| Crystal | Space group | expt. | Functional | Remark | Result |
|---|---|---|---|---|---|
| RaCoO3 | P63/mmc | - | r2SCAN+U | - | volume per atom 14.0 Å^3/atom |
| Li2VCl4 | Imma | - | a test of r2SCAN+U+rVV10's magnetic order (no splitting calculated) | - | mean AM spin splitting at the HSE06 level 0.000 eV |
| HoAgSe2 | P-421m | - | r2SCAN | 4f moments left out | net magnetization 0.00 Bohr magnetons per atom |
| LiBO2 | P21 | LiBO2 (P21/c): volume 9.26 Å³/atom (diffraction) | r2SCAN+rVV10 | - | volume per atom 9.1 Å^3/atom |